Compound  Symmetry  Case  experiment  Theory  Remark  Result
NaLaO2 (sodium lanthanum oxide)  I41/amd, no. 141  (001) surface, 14.2 Å thick layer  -  LDA  doubtful: it includes the strain energy of another functional's geometry  γ_surf 0.6 J/m^2
K2NaAlF6 (dipotassium sodium hexafluoroaluminate)  Fm-3m, no. 225  Ag at the Na position, 1-in-4 replacement  -  r2SCAN  -  a-axis length 8.158 angstrom; ⟨dNN⟩ (dopant site, 6-fold coordination) 2.305 angstrom; per-atom volume change ΔV/V0 3.300 %
Ni2P (dinickel phosphide)  P-62m, no. 189  -  formation enthalpy -44 kcal/mol (298 K)  PET-OMat-S (machine-learned potential)  -  enthalpy of formation -0.5 eV/atom
ordered Ga0.5Al0.5N  C222, no. 21  neutral Ga on the Al site, -0.5% biaxial strain in the (110) plane (cubic {100}), 32-atom supercell  -  HSE06@PBE  -  theoretical largest energy gap near the Fermi level 3.882 eV; theoretical energy of the lowest unoccupied state relative to the highest occupied state 3.882 eV
InGaAlP3  P3m1, no. 156  Zn at the Ga position, 1-in-4 replacement  -  PBE  doubtful  theoretical largest energy gap near the Fermi level 1.243 eV
ordered Sn0.25Si0.75  P2/m, no. 10  (100) surface, 17.1 Å film with H-terminated surfaces  -  r2SCAN  -  theoretical band gap 0.5 eV
SnO2 (tin dioxide)  I4/m, no. 87  (100) surface, 16.2 Å thick layer  SnO2 (P42/mnm): electron affinity 4.45 eV  PBE  -  conduction band minimum below the vacuum level 6.5 eV
orthorhombic nickel germanide  -  (001) surface, 5.7 Å thick layer  -  PBEsol  -  γ_surf 1.6 J/m^2
Ga2Al4PAs5  P3m1  neutral As vacancy (site 2 of 5), 36-atom cell  -  PBE  doubtful  total magnetization of the cell 0.002 μB; largest atomic spin magnetic moment 0.000 μB
MgGeO3 (magnesium metagermanate)  C2/m, no. 12  (100) surface, 16.0 Å thick layer  -  LDA  doubtful: it includes the strain energy of another functional's geometry  γ_surf 1.2 J/m^2
Si2C3  I-4m2, no. 119  -  -  PBEsol  -  theoretical largest energy gap near the Fermi level 1.049 eV; theoretical energy of the lowest unoccupied state relative to the highest occupied state 1.049 eV
Ga2BAsSb2  Imm2, no. 44  (100) surface, 4.0 Å thick layer  -  r2SCAN  -  theoretical smallest direct gap 1.230 eV
Li2AgSn  Fm-3m, no. 225  (110) surface, 8.9 Å thick layer  -  LDA  doubtful  density of electronic states g(E) within roughly 0.2 eV on either side of the Fermi level 0.352 states/eV per atom
BAs (boron arsenide)  P63/mmc, no. 194  free-standing 2D crystal, 3 layers thick  -  vdW-DF-cx  -  conduction band minimum below the vacuum level 5.1 eV
Al3BN4  Cm, no. 8  -  -  PBEsol  -  theoretical band gap 3.9 eV
PbTiO3 (lead titanate)  I4/mcm, no. 140  -  PbTiO3 (P4mm): volume 12.67 Å³/atom (158 K, diffraction)  MACE-MPA-0+D3(BJ) (machine-learned potential)  -  atomic volume 12 Å³ per atom